{"compound": "Ti3Ag", "space_group": "Pm-3n", "system": "-1% (001) biaxial strain", "method": "HSE06", "volume per atom [A^3/atom]": 16.5, "expt.": "unstrained Ti3Ag (P4/mmm): volume = 17.31 Å³/atom (diffraction)"}